Calculated properties

* NbWS₃Te (space group Pm): r2SCAN+rVV10 (remark: doubtful) density of electronic states g(E) within roughly 0.4 eV on either side of the Fermi level 0.470 states/eV per atom
* Hf6C5N (space group P-3m1): DFT-PBEsol density of electronic states g(E) within roughly 0.4 eV on either side of the Fermi level 0.156 states/eV per atom
* NbSn3S8 (space group Cmmm), at 1.5 GPa: DFT-PBEsol density of electronic states g(E) within roughly 0.4 eV on either side of the Fermi level 0.420 states/eV per atom
* VHf₃S₄Se₄ (space group P3̄m1): PBE+D3(BJ) density of electronic states g(E) within roughly 0.4 eV on either side of the Fermi level 0.266 states/eV per atom, spin polarization around the Fermi energy 55.63 %, maximum spin magnetic moment on a single atom 1.193 Bohr magnetons
* WCrO₆ (space group P4/nmm), on the lattice of WMoO6: DFT (LDA) (remark: doubtful) density of electronic states g(E) within roughly 0.4 eV on either side of the Fermi level 0.163 states/eV per atom
* CoNi₃Si₈ (space group Pmmm), at 10 GPa: DFT-PBE (remark: doubtful) density of electronic states g(E) within roughly 0.4 eV on either side of the Fermi level 0.154 states/eV per atom
* Cu₂Mn₂AsSb (space group P2₁/m), -4.5% uniaxial strain along [100]: DFT-PBE density of electronic states g(E) within roughly 0.4 eV on either side of the Fermi level 0.566 states/eV per atom, spin polarization around the Fermi energy -31.86 %, maximum spin magnetic moment on a single atom 3.519 Bohr magnetons, ΔE vs. the undeformed cell 10.48 meV/atom, uniaxial stress (tension positive) -4.630 GPa
* KLaCrO₄ (space group Cmmm), spins alternating (001) planes: DFT-PBE (remark: doubtful) density of electronic states g(E) within roughly 0.4 eV on either side of the Fermi level 0.405 states/eV per atom, spin polarization around the Fermi energy 4.47 %
* FePb2TaO6 (space group Pmna): DFT-PBEsol (remark: not the ground state) density of electronic states g(E) within roughly 0.4 eV on either side of the Fermi level 0.250 states/eV per atom, spin polarization around the Fermi energy -40.89 %, maximum spin magnetic moment on a single atom 3.309 Bohr magnetons [expt.: FePb2TaO6 (alloy, R3m): ordered moment = 3.08 μB (for Fe, 10 K, neutron powder diffraction)]
* TlTe (space group I4/mcm): DFT-r2SCAN (remark: doubtful) density of electronic states g(E) within roughly 0.4 eV on either side of the Fermi level 0.225 states/eV per atom
* Pd₆Si₂Ge (space group P3): revTPSS density of electronic states g(E) within roughly 0.4 eV on either side of the Fermi level 0.203 states/eV per atom
* Ta₄WVC₆ (space group P3m1), -2.4% biaxial strain in the (0001) plane: DFT-PBEsol density of electronic states g(E) within roughly 0.4 eV on either side of the Fermi level 0.375 states/eV per atom
* Fe₄Co₃Pd (space group P4/mmm), P4/mmm order with 33% unlike pairs: DFT-PBEsol density of electronic states g(E) within roughly 0.4 eV on either side of the Fermi level 0.924 states/eV per atom, spin polarization around the Fermi energy -64.42 %, maximum spin magnetic moment on a single atom 2.797 Bohr magnetons, energy relative to the Im3̄m ordering -35.73 meV/atom
* HfNb₂TiO₈ (space group Pm): DFT (LDA) density of electronic states g(E) within roughly 0.4 eV on either side of the Fermi level 0.443 states/eV per atom
* TiMo2N3 (space group P-6m2): RPBE density of electronic states g(E) within roughly 0.4 eV on either side of the Fermi level 0.448 states/eV per atom
* CdFeSTe (space group Pmmm): DFT-r2SCAN density of electronic states g(E) within roughly 0.4 eV on either side of the Fermi level 0.635 states/eV per atom, maximum spin magnetic moment on a single atom 3.264 Bohr magnetons
* Hf3WO8 (space group Amm2): DFT (LDA) (remark: doubtful) density of electronic states g(E) within roughly 0.4 eV on either side of the Fermi level 0.365 states/eV per atom
* LaMg₂ (space group P6₃/mmc): r2SCAN+D3(BJ) density of electronic states g(E) within roughly 0.4 eV on either side of the Fermi level 0.943 states/eV per atom
* Hf2ZrV2Se10 (space group R3m): DFT-PBE (remark: doubtful: the average over energy may be far from the value at the Fermi level itself, and can even change the other way) density of electronic states g(E) within roughly 0.4 eV on either side of the Fermi level 0.412 states/eV per atom
* InB₅As₆ (space group Amm2), at 6 GPa: DFT (LDA) density of electronic states g(E) within roughly 0.4 eV on either side of the Fermi level 0.149 states/eV per atom
* Nb2AsP (space group Cm), -2% uniaxial strain along [001]: DFT-PBEsol density of electronic states g(E) within roughly 0.4 eV on either side of the Fermi level 0.264 states/eV per atom, ΔE vs. the undeformed cell 4.654 meV/atom, uniaxial stress (tension positive) -4.569 GPa
* NbWSn₂Te₈ (space group P3m1), at 6 GPa: rev-vdW-DF2 density of electronic states g(E) within roughly 0.4 eV on either side of the Fermi level 0.546 states/eV per atom
* TiTaC₂ (space group P2/m), -0.75% uniaxial strain along [001]: DFT-r2SCAN density of electronic states g(E) within roughly 0.4 eV on either side of the Fermi level 0.271 states/eV per atom, ΔE vs. the undeformed cell 0.950 meV/atom, uniaxial stress (tension positive) -3.798 GPa
* LiPbTiH6 (space group I-4m2): rSCAN (remark: doubtful: the average over energy may be far from the value at the Fermi level itself, and can even change the other way) density of electronic states g(E) within roughly 0.4 eV on either side of the Fermi level 0.300 states/eV per atom, spin polarization around the Fermi energy 61.87 %